Q: What does HSE06 give for Pd (Fm-3m)?
A: The Pd spin moment is 0.52 μB.

Q: What does r2SCAN+rVV10 give for calcite-type magnesium carbonate?
A: The unit-cell parameter a is 4.626 Å and the c is 14.848 Å.
As measured, it has a = 4.633, c = 15.013 Å (magnesite, single crystal, natural crystal).

Q: What does r2SCAN give for strontium tetraborate (SrB4O7) (Pmn21)?
A: The unit-cell parameter a is 10.715 Å and the c is 4.240 Å.
When it is measured, a = 10.706, b = 4.431, c = 4.237 Å (diffraction, on the paper's own axes).

Q: What does vdW-DF-cx give for potassium monoferrite (KFeO2) (Pbca) (remark: in its own antiferromagnetic order)?
A: The net magnetic moment μ is 0.00 μB per atom.

Task: estimate the r2SCAN+rVV10 result for Ni2TiIn (Fm-3m).
Answer: Ni spin moment 0.00 μB and Ti spin moment 0.00 μB

Task: estimate the r2SCAN+rVV10 result for baghdadite (Ca3ZrSi2O9).
Answer: static k value 11.4
When it is measured, the static permittivity is 10.6 (ceramic, at microwave frequency).

Q: What does r2SCAN give for Pt2B (P63/mmc)?
A: The unit-cell parameter a is 2.930 Å and the c is 10.350 Å.

Q: What does DD-RSH-CAM with spin-orbit coupling give for Sr2SnS3F2 (Pnma) (on the r2SCAN structure)?
A: The calculated direct band gap is 4.12 eV.

Task: estimate the r2SCAN+D4 result for α-trimagnesium dibismuthide (P-3m1).
Answer: formation energy per atom -0.33 eV/atom
Experiment gives it a formation enthalpy of -150 kJ/mol, or -0.32 eV/atom (298 K, thermochemical tables).

Task: estimate the r2SCANh result for LuCo3 (R-3m).
Answer: unit-cell parameter a 5.049 Å and c 23.491 Å
When LuCo3 (R-3m) is measured, a = 4.955, c = 24.101 Å (PuNi3 type, X-ray diffraction).

Q: What does PBE give for B11 TiAg?
A: The unit-cell parameter a is 2.920 Å and the c is 8.208 Å.
Experiment gives it a = 2.903 Å.

Q: What does r2SCAN+rVV10 give for CaTa2O6 (Pnma)?
A: The energy of cohesion is 7.33 eV/atom.

Task: estimate the r2SCANh result for delafossite copper(I) chromite.
Answer: volume 10.8 Å³/atom
In the lab, CuCrO2 (R-3m) shows a volume of 10.91 Å³/atom (diffraction).

Q: What does r2SCAN give for rubidium chlorate (RbClO3) (R3m) (remark: the highest polar mode's)?
A: The TO phonon frequency at Γ is 932 cm-1.

Task: estimate the r2SCAN result for Heusler Ni2NbGa (Fm-3m).
Answer: formation energy per atom -0.36 eV/atom

Task: estimate the optB88-vdW result for NaSb (P21/c).
Answer: volume 29.8 Å³/atom
Experimentally, it has a volume of 29.80 Å³/atom (diffraction).

Task: estimate the PBE0 result for B20 cobalt monosilicide (P213).
Answer: formation energy per atom -0.37 eV/atom
Experiment gives it a formation enthalpy of -100 kJ/mol (298 K).

Task: estimate the B3LYP result for dilithium tungstate (Li2WO4) (R-3).
Answer: calculated direct band gap 7.11 eV

Task: estimate the LDA result for Aurivillius-phase strontium bismuth niobium oxide (Cmc21).
Answer: volume 13.2 Å³/atom
As measured, it has a volume of 13.53 Å³/atom (diffraction).

Q: What does BEEF-vdW give for Rh2FeSn (I4/mmm)?
A: The net magnetic moment μ is 0.99 μB per atom.
As measured, it has a saturation moment per atom of 0.925 μB.

Q: What does B3LYP give for Zn2PN3 (Cmc21) (r2SCAN-optimized structure)?
A: The calculated Eg is 4.61 eV.
Experiment gives Zn2PN3 (Cmc21) a band gap of 4.2 eV (powder, N K-edge X-ray emission and absorption spectroscopy).

Task: estimate the revPBE+D3 result for KSbSe2 (P-1).
Answer: formation energy per atom -0.70 eV/atom

Q: What does PBE give for Cs2CdSn3Se8 (P212121)?
A: The calculated Eg is 1.32 eV.
When it is measured, the band gap is 2.16 eV (orthorhombic).

Q: What does SCAN give for tetragonal scheelite bismuth orthovanadate?
A: The unit-cell parameter a is 5.115 Å and the c is 11.612 Å.
Measurements on it find a = 5.147, c = 11.722 Å (tetragonal scheelite type).